compound	symmetry	system	method	result	experiment
Hf9Si8N16	P-31m	(0001) surface	DFT-r2SCAN	E_ad (intact H2O, r2SCAN) -0.22 eV	-
Zn3WN4	P-43m	-	DFT-HSE06	calculated band gap E_g 3.14 eV	Zn3WN4 (Pmn21): band gap 4.0 eV (powder, diffuse reflectance)